Formula; Space group; Case; Functional; Remark; Electron work function [eV]; expt.
carbon; -; free-standing 2D crystal; DFT-PBE; -; 4.2; -
vanadium disilicide; -; film, in (0001) orientation,, thickness ≈ 8 Å, Ta substituted for the outermost V; DFT-r2SCAN; -; 3.8; -
tetragonal diplatinum silicide; -; (101) surface, 6.6 Å thick film; DFT-PBEsol; -; 5.1; Pt2Si (I4/mmm): work function 5.17 eV (photoemission in ultrahigh vacuum)
fcc aluminum; -; (001) surface, 10.0 Å thick film; r2SCAN+D3(BJ); -; 4.4; work function 4.41 eV (fcc, (001) face)
orthorhombic platinum silicide; -; (001) surface, 8.9 Å thick film; DFT-PBEsol; -; 4.8; PtSi (Pnma): work function 5.4 eV (300 K)
PdTaNbSe6; Cm, No. 8; free-standing 2D crystal, thickness of 2 layers; rVV10; -; 5.3; -
half-Heusler YNiBi; F-43m; (110) surface, 13.5 Å film; DFT-PBEsol; -; 3.6; -
Bi2Se3; -; Sb substituting for Se (3-fold site) in a sheet, 8.33% Sb; PBE+D4; doubtful; 5.5; -
CuNiAl; I4mm, No. 107; (100) surface, 5.9 Å thick film; DFT-PBE; -; 4.3; -
ZrRu2; P63/mmc, No. 194; (10-10) surface, 4.4 Å thick film; DFT-PBE; -; 3.3; -
tantalum nitride; -; film, in (11-20) orientation,, thickness ≈ 10 Å, V substituted for the outermost Ta; DFT-PBE; -; 4.1; -
NiAs-type CrTe; P63/mmc; (10-10) surface, 3.5 Å film; DFT-PBEsol; -; 4.6; -
ZrTi4N5; Immm, No. 71; (001) surface, 7.6 Å thick film; DFT-PBEsol; -; 3.0; -
ScAg2; I4/mmm; (110) surface, 10.1 Å film; DFT-PBE; -; 4.0; -
palladium diarsenide; I4/mmm, No. 139; free-standing 2D crystal, thickness of 3 layers; rev-vdW-DF2; -; 4.7; -
AgNiSn2; P-3m1, No. 164; (10-10) surface, 14.3 Å thick film; DFT-PBE; -; 4.2; -
W2Ag; P-3m1, No. 164; (11-20) surface, 6.9 Å thick film; DFT-PBE; -; 4.8; -
BaLaBi; Imm2, No. 44; (010) surface, 10.4 Å thick film; DFT-PBE; -; 2.5; -
SrNi2Ge2; I4/mmm, No. 139; (100) surface, 8.4 Å thick film; DFT-PBE; -; 3.9; -
iron phosphorus trisulfide; -; free-standing 2D crystal; vdW-DF2; doubtful; 5.6; -
TiSe; Pnma; (001) surface, 6.2 Å film; DFT-PBEsol; -; 4.0; -
La3Sc; Imm2, No. 44; (100) surface, 5.4 Å thick film; DFT-PBEsol; -; 2.9; -
molybdenum disulphide; -; rhenium incorporated on the molybdenum sublattice (Re_Mo) in a sheet, 1 out of 12; RPBE; -; 4.1; -
chromium monoboride; Cmcm, No. 63; (001) surface, 10.1 Å thick film; DFT-PBEsol; doubtful; 4.7; CrB (Cmcm): work function 3 eV (thermionic emission)